Calculated properties

Na3O12Si3SnTa (space group Cc) | r2SCAN+rVV10 | calculated band gap: 4.49 eV
BiLaSe (space group P4/nmm) | DFT (r2SCAN) | calculated band gap: 0.00 eV
CaP2Zr (space group I4_1/amd) | DFT (r2SCAN) | calculated band gap: 0.00 eV
Ba3F32La8Sr (space group Cm), spin-unpolarized | PBE0 | calculated band gap: 10.03 eV
GeVZr (space group I4/mmm) | DFT (PBEsol) | calculated band gap: 0.00 eV
Cu2BeGeS4 (space group I-4) | r2SCAN+rVV10 | calculated band gap: 1.30 eV
Cd15Mg8S24Sr (space group P1) | r2SCANh | calculated band gap: 3.06 eV
GeTi2Zr (space group P4_2/n) | DFT (r2SCAN) | calculated band gap: 0.00 eV
Ag24ReP23S24 (space group P1) | r2SCANh | calculated band gap: 1.00 eV
CGe3P16Si4Zn8 (space group I-4) | r2SCANh | calculated band gap: 1.64 eV
Cu15NaO16Sr8 (space group C2/m) | hybrid DFT (HSE06) | calculated band gap: 3.30 eV
Al16CrO32Sn7 (space group Cm) | DFT (r2SCAN) | calculated band gap: 1.55 eV
K3SeI (space group Pnma) | hybrid DFT (HSE06) | calculated band gap: 2.66 eV
La2MoO6 (space group I4_1/acd) | hybrid DFT (HSE06) | calculated band gap: 3.91 eV [experiment: optical gap 3.65 eV (at an unstated temperature, by reflection spectroscopy, on a powder)]
AsScTe (space group Pnma) | r2SCAN+rVV10 | calculated band gap: 0.29 eV
Mg3Nb6O11 (space group P-3m1) | DD-r2SCANH with spin-orbit coupling | calculated band gap: 1.44 eV